monoclinic PbCrO4 [P21/c, monoclinic]
functional: vdW-DF-cx
lattice parameter a: 6.772 Å
lattice parameter b: 7.420 Å
lattice constant c: 8.710 Å
unit-cell angle β: 127.21 °
observed: b = 7.406 Å (4.5 K, time-of-flight neutron powder diffraction, on the paper's own axes)

pseudobrookite MgTi2O5
functional: PBE0
lattice parameter a: 3.716 Å
lattice parameter b: 9.701 Å
lattice constant c: 10.001 Å
observed: a = 3.739, b = 9.719, c = 10.016 Å (powder XRD, on the paper's own axes)

delta-MoN [P63mc]
functional: LAK
Mo spin moment: 0.00 Bohr magnetons

filled skutterudite PrFe4P12
functional: HSE06
lattice parameter a: 7.751 Å
observed: a = 7.812 Å (single crystal, 300 K, synchrotron X-ray azimuthal scan)

sulvanite Cu3NbSe4
functional: HSEsol
mean atomic volume: 22.4 Å^3/atom

monoclinic BaTe4O9 [C2/c, monoclinic]
functional: PBEsol
mean atomic volume: 16.7 Å^3/atom
observed: volume = 16.88 Å³/atom (293 K, diffraction)

lacunar spinel GaNb4S8
functional: optB88-vdW
lattice parameter a: 10.052 Å
observed: a = 9.987 Å (50 K, diffraction)

sphalerite (ZnS)
functional: PBE0
mean atomic volume: 19.9 Å^3/atom
observed: volume = 19.09 Å³/atom (diffraction)

cubic BaF2
functional: r2SCAN0
highest zone-centre mode frequency (LO/TO splitting included): 348 1/cm
wavenumber of the LO mode at the zone centre: 348 1/cm
observed: zone-centre LO phonon = 338 cm⁻¹ (fluorite, F1u mode, infrared)

monoclinic CrS
functional: OFR2
formation energy per atom: -0.63 eV/atom
observed: formation enthalpy = -155.65 kJ/mol (monoclinic, 298 K)

Na7Co2O6 [C2/c]
functional: rev-vdW-DF2
Co spin moment: 2.35 Bohr magnetons
O spin moment: 0.27 Bohr magnetons

monoclinic Ba2ZnV2O8 [P21/c, monoclinic]
functional: HSE06
lattice parameter a: 7.991 Å
lattice parameter b: 16.242 Å
lattice constant c: 6.156 Å
unit-cell angle β: 90.36 °

tetragonal AuI [P42/ncm, tetragonal]
functional: PET-OMat (a learned potential that was trained on PBE), at its own relaxed structure and not DFT's
formation energy per atom: -0.08 eV/atom
observed: formation enthalpy = 0.2 kcal/mol (298 K)

β-Ga2Se3
functional: r²SCAN
mean atomic volume: 25.2 Å^3/atom
observed: volume = 24.56 Å³/atom (diffraction)

zinc-blende AlAs [F-43m]
functional: revTPSS
mean atomic volume: 22.8 Å^3/atom
observed: volume = 22.67 Å³/atom (diffraction)

alpha-Hf
functional: HSE06+D3
Θ_D: 280 K
observed: Debye temperature = 252 K (hex)